MEAM (force field) predicts that cubic platinum (Im-3m) has a mean atomic volume of 14.7 Å3/atom. When Pt (Fm-3m) is measured, the volume is 15.09 Å³/atom (diffraction).

PBEsol predicts that Cs2P2SO5 (Imm2) (+2% biaxial strain in the (001) plane) has a mean atomic volume of 24.1 Å3/atom.

r2SCAN gives C54 TiSi2 (Fddd) (+2.4% uniaxial strain along [100]) a mean atomic volume of 14.2 Å3/atom. Experiment gives unstrained TiSi2 (Fddd) a volume of 14.14 Å³/atom (diffraction).

HSE12s gives tetragonal Hf$_{2}$Sn (I4/mcm) a mean atomic volume of 22.2 Å3/atom.

PET-OMAD-S (machine-learned potential) predicts that InGa2SbAs2 (Cm) has a mean atomic volume of 26.3 Å3/atom.

SCAN0 predicts that half-Heusler ZrPdSn (under biaxial strain of +1% in the (111) plane) has a mean atomic volume of 21.2 Å3/atom. When unstrained ZrPdSn (F-43m) is measured, the volume is 21.05 Å³/atom (diffraction).

PBEsol gives tetragonal HfIr$_{2}$Cu (I4/mmm) a mean atomic volume of 14.8 Å3/atom.

r2SCAN gives CaSr2As2 (P-3m1) a mean atomic volume of 31.1 Å3/atom.

optB86b-vdW gives rhombohedral InGa$_{4}$As$_{2}$P$_{3}$ (R3m) a mean atomic volume of 22.7 Å3/atom.

HSE06 predicts that orthorhombic AgPtCuAl (Pmmm) has a mean atomic volume of 14.6 Å3/atom.

r2SCAN+rVV10 predicts that gray arsenic (-1% strain applied along the [11-20] axis) has a mean atomic volume of 21.8 Å3/atom. Experiment gives unstrained As (R-3m) a volume of 21.52 Å³/atom (299 K, diffraction).

vdW-DF-cx predicts that alpha-elemental nitrogen (Pa-3) (under 1 GPa) has a mean atomic volume of 18.4 Å3/atom.

PBEsol gives tetragonal Nb$_{3}$Cu$_{2}$ (I4/mmm) a mean atomic volume of 15.3 Å3/atom.

WC gives rhombohedral CdHg$_{3}$Se$_{3}$Te (R3m) a mean atomic volume of 30.2 Å3/atom.

PBEsol gives orthorhombic LuIn$_{2}$Ga$_{2}$N$_{5}$ (Imm2) a mean atomic volume of 13.9 Å3/atom.

r2SCAN predicts that monoclinic Cs$_{2}$K$_{3}$NaH$_{4}$F$_{2}$ (C2) (under biaxial strain of +0.5% in the (001) plane) has a mean atomic volume of 23.5 Å3/atom.